Calculated properties

rhombohedral ZrSnN2 [R3m, no. 160]
functional: r²SCANh
calculated band gap: 1.9 eV

monoclinic Na2Hf3O6(O2) [C2/m, no. 12]
functional: DFT-HSE06
calculated band gap: 4.2 eV

rhombohedral HfNbONS2 [R3m, no. 160]
functional: G0W0 with spin-orbit coupling
calculated band gap: 1.6 eV

trigonal GaAlF6 [P312, no. 149]
functional: PBE0
calculated band gap: 9.3 eV

rutile-type CaBr2
functional: DFT-HSE06
calculated band gap: 5.7 eV

Tl4CaTe7 [P4/mbm], no spin
functional: r²SCAN+rVV10
calculated band gap: 0.3 eV

cubic MgO [Fm-3m, no. 225]
functional: DFT-HSE06
calculated band gap: 6.6 eV
experimental value: band gap = 8.0 eV (NaCl type)

orthorhombic Rb2BaSnTe4 [P2_12_12_1, no. 19]
functional: r²SCAN+rVV10
calculated band gap: 1.6 eV

cubic Rb2GeBr6 [Fm-3m, no. 225]
functional: DFT-HSE06
calculated band gap: 1.6 eV

monoclinic CH2O2F2 [C2/c, no. 15]
functional: DFT-r2SCAN
calculated band gap: 7.8 eV

orthorhombic CrTaO4 [Cmmm, no. 65]
functional: r²SCAN+U
calculated band gap: 1.4 eV
experimental value: CrTaO4 (alloy, P42/mnm): band gap = 2.82 eV (UV-vis diffuse reflectance)

trigonal AgCu2Sc3Se6 [P31m, no. 157]
functional: DFT-HSE06
calculated band gap: 1.7 eV

rhombohedral LiIn4P3TeS [R3m, no. 160]
functional: DFT-HSE06
calculated band gap: 1.1 eV

tetragonal PbGeO4 [I4_1/a, no. 88]
functional: DFT-HSE06
calculated band gap: 1.2 eV

rhombohedral K10Cd4Si4O17 [R3c, no. 161]
functional: DFT-HSE06
calculated band gap: 4.1 eV

defect chalcopyrite CdAl2Te4
functional: DFT-HSE06
calculated band gap: 2.6 eV